First-principles data

orthorhombic CH₃BrClF (Pnma, #62) by HSE06+D3(BJ) => calculated lowest direct band-gap energy E_dir 4.377 eV, harmonic mean of the directional hole effective masses 1.859 m0
triclinic GaB₄As₃PSb (P1, #1), (100)-plane biaxial strain: +2% by HSE06 hybrid DFT => calculated lowest direct band-gap energy E_dir 2.422 eV
Ba2TlSbO6 (Fm-3m), -4.5% biaxial strain in the (001) plane by mBJ => calculated lowest direct band-gap energy E_dir 1.445 eV
HfSn3O8 (P2) by PBE0@PBE => calculated lowest direct band-gap energy E_dir 4.876 eV
rhombohedral ordered GaTe₀.₅S₀.₅ (R3m, #160), under uniaxial strain of -2% in the [11̄00] direction by evGW0@r2SCAN => calculated lowest direct band-gap energy E_dir 1.714 eV
anatase TiO2 (I41/amd), -3% biaxial strain in the (001) plane, other dimensions held by GW (G0W0 from PBE) => calculated lowest direct band-gap energy E_dir 4.266 eV [observed: unstrained TiO2 (anatase, I41/amd): smallest direct gap = 3.5 eV]
hexagonal SiHBr₃ (P6₃, #173), under an applied pressure of 4 GPa by r2SCAN meta-GGA => calculated lowest direct band-gap energy E_dir 4.769 eV
monoclinic BiSeI (P2₁/m, #11) by DD-RSH-CAM => calculated lowest direct band-gap energy E_dir 2.174 eV [observed: BiSeI (Pnma): smallest direct gap = 1.39 eV (film, room-temperature photoluminescence peak)]
hexagonal ordered GaTe₀.₂₅Se₀.₇₅ (P6₃mc, #186) by r2SCAN+D4 => calculated lowest direct band-gap energy E_dir 0.873 eV
rutile MgF2 (P42/mnm), -1% biaxial strain in the (001) plane by HSE06@PBE => calculated lowest direct band-gap energy E_dir 9.524 eV [observed: unstrained MgF2 (P42/mnm): band gap = 12.4 eV (reflectance)]
Cu2HgSiSeS2Te (Cm), +3% uniaxial strain along [001] by revM11 => calculated lowest direct band-gap energy E_dir 5.749 eV
monoclinic C₄S₆ (P2₁/c, #14), (010)-plane biaxial strain: -3% by DD-RSH-CAM => calculated lowest direct band-gap energy E_dir 3.263 eV
rutile-type SiO₂ by PBEsol+D3(BJ) => calculated lowest direct band-gap energy E_dir 5.353 eV [observed: optical gap = 8.75 eV (single crystal, 290 K, optical absorption threshold)]
monoclinic MgCa₅Te₅S (Cm, #8), (100)-plane biaxial strain: -0.75% by GW (G0W0 from r2SCAN) => calculated lowest direct band-gap energy E_dir 3.627 eV
ScHfNO2 (I212121) by DFT-LDA => calculated lowest direct band-gap energy E_dir 2.569 eV
CaC₂-III (C2/m, #12) by WC => calculated lowest direct band-gap energy E_dir 2.678 eV
delafossite AlCuO₂ (R3̄m, #166), uniaxial strain ∥ [11̄00]: +3%, transverse dimensions constant by HSE06 hybrid DFT => calculated lowest direct band-gap energy E_dir 4.018 eV, strain energy 6.856 meV atom⁻¹
TiPt2S3Se3 (P3m1), +1.6% biaxial strain in the (0001) plane by HSE06+D3 => calculated lowest direct band-gap energy E_dir 0.774 eV, strain energy 5.729 meV atom⁻¹, avg. in-plane stress (+ = tension) 2.809 GPa
triclinic C₁₂H₁₂N₂Te₂ (P1̄, #2), under uniaxial strain of +1.5% in the [001] direction by r2SCANh => calculated lowest direct band-gap energy E_dir 2.132 eV
orthorhombic Ti₂HfGeO₈ (Cmmm, #65), at the lattice parameters of HfSn₂GeO₈ by DD-PBE0 => calculated lowest direct band-gap energy E_dir 3.064 eV
orthorhombic BaSe₂Mo₂O₁₁ (Cmc2₁, #36) by DFT (PBEsol) => calculated lowest direct band-gap energy E_dir 2.479 eV
rhombohedral ZrPbSc₂O₆ (R3, #146) by HSE06 hybrid DFT => calculated lowest direct band-gap energy E_dir 4.352 eV, median photon energy of the optical transitions 8.151 eV
rhombohedral Al₃In₄P₅As₂ (R3m, #160), under uniaxial strain of +1% in the [112̄0] direction by HSE06 hybrid DFT => calculated lowest direct band-gap energy E_dir 1.700 eV, strain energy 0.777 meV atom⁻¹, σ (uniaxial, tension positive) 1.037 GPa
chalcopyrite MgSiAs2 (I-42d), +1.5% shear strain between [100] and [001] by CAM-B3LYP => calculated lowest direct band-gap energy E_dir 4.459 eV, median photon energy of the optical transitions 7.666 eV [observed: unstrained MgSiAs2 (I-42d): optical gap = 1.83 eV (at an unstated temperature)]
SnSeTe, 2D slab, isotropic in-plane strain of +2% by HSE06 hybrid DFT => calculated lowest direct band-gap energy E_dir 0.960 eV
tetragonal TaCs₂OBr₅ (I4mm, #107), at the lattice parameters of Cs₂TaOCl₅ by HSE06 hybrid DFT => calculated lowest direct band-gap energy E_dir 3.040 eV, harmonic mean of the directional hole effective masses 1.044 m0
trigonal GeSb₄Se₇ (P3̄m1, #164) by HSE06 hybrid DFT => calculated lowest direct band-gap energy E_dir 0.370 eV
C16H28N2O2Zn (C2) by r2SCAN+D3(BJ) (remark: doubtful: the cell isn't fully relaxed) => calculated lowest direct band-gap energy E_dir 3.093 eV
monoclinic AuSrO₂ (C2/m, #12) by GW (G0W0 from LDA) => calculated lowest direct band-gap energy E_dir 3.258 eV
rhombohedral Al₃Ra₂BaSi₃H₃ (R3, #146) by revPBE0 => calculated lowest direct band-gap energy E_dir 2.314 eV
rhombohedral ordered Mg₀.₄Zn₀.₆S₀.₂Se₀.₈ (R3m, #160), (101̄0)-plane biaxial strain: -3% by HSE06 hybrid DFT => calculated lowest direct band-gap energy E_dir 2.692 eV
tetragonal Pb₄CdS₅ (I4/mmm, #139), at the lattice parameters of CdPb₄Se₅ by HSEsol => calculated lowest direct band-gap energy E_dir 1.659 eV, harmonic mean of the directional hole effective masses 0.289 m0